Compound	Symmetry	Case	Theory	Remark	Result	experiment
In3Hg3As2PSe3	No. 8	+3% (010) biaxial strain	HISS+SOC	-	computed bandgap energy 0.35 eV	-
Cd4Mg2Se5Te	P3m1	at 0.5 GPa	r²SCAN0	-	computed smallest valence-to-conduction band gap at the same k-point 1.990 eV	-
ordered In0.8Al0.2As	No. 119	-	DFT-LDA	-	formation energy from the elements -0.25 eV per atom	-
Sc5YSe3S3	No. 8	-	r²SCAN+rVV10	-	formation energy from the elements -2.07 eV per atom	-
PtSnTiS6	No. 146	-2.4% (0001) biaxial strain	r²SCAN+D3(BJ)	-	E(ε) − E(0) 11.75 meV atom⁻¹; mean in-plane stress (negative in compression) -3.849 GPa	-
Ga2TeSe2	Cm	-	rVV10	doubtful: the cell and its end members may not have kept one structure	Ga2Se3–Ga2Te3 mixing energy (C2/m endmembers as reference) 13.75 meV atom⁻¹	-
CuLaAs	No. 194	in the unit cell of LaAgAs	r2SCAN meta-GGA	-	DOS near EF (about ±0.2 eV) 0.911 states/eV per atom	-
RuIn3	P42/mnm	-2.4% biaxial strain in the (110) plane	r2SCAN meta-GGA	-	a-axis length 7.001 Å; c-axis length 7.123 Å; calculated density 8.484 g/cm3; ⟨dNN⟩ 2.643 Å; minimum first-shell coordination distance d_min of In 2.607 Å; longest In bond length in the first coordination shell 2.754 Å	unstrained RuIn3 (P42/mnm): a = 6.995, c = 7.236 Å (powder X-ray diffraction)
ZnNa2O2	No. 139	-	HSE06 hybrid DFT	-	formation energy from the elements -1.34 eV per atom	ZnNa2O2 (phase not stated): formation enthalpy = -188 kcal/mol (298 K)
D1a Ni4W	-	+2% strain along [100], no Poisson relaxation	DFT (PBEsol)	without LO-TO splitting	ω_max(Γ) 262 cm-1	-
HgCu2SiS4	No. 7	-	HSE12s	-	computed bandgap energy 2.23 eV	-
ordered Na0.5Li1.5Se	No. 115	-	DFT-LDA	-	min. optical phonon freq. at Γ (imag. as negative) 96.36 cm-1	-